Computed values

We ran r2SCANh on Bi8CoIn7O24 (P1) (no spin) and found that its calculated E_gap is 3.25 eV. We ran DD-r2SCANH with spin-orbit coupling on monoclinic Cl4CsSb (#12) and found that its calculated E_gap is 5.30 eV. When monoclinic thallium thorium telluride (Tl2ThTe3) (#12) is calculated with G0W0 with spin-orbit coupling, the calculated E_gap is 2.09 eV. When monoclinic chromium fluoride (Cr2F5) (#15) is calculated with HSE, the calculated E_gap is 2.57 eV. When triclinic Mg3Al4Hf(HPO4)4(PO4)4·8H2O (#1) is calculated with HSE, the calculated E_gap is 2.75 eV. We ran r2SCAN+rVV10 on post-perovskite CaO3Sn and found that its calculated E_gap is 3.36 eV. Measurements on CaO3Sn (Pnma) find a band gap of 4.6 eV (powder, diffuse reflectance). We ran HSE on chalcopyrite CuBSe2 (I-42d) and found that its calculated E_gap is 2.38 eV. We ran DD-r2SCANH with spin-orbit coupling on rhombohedral AsInTeZn (#160) and found that its calculated E_gap is 0.92 eV.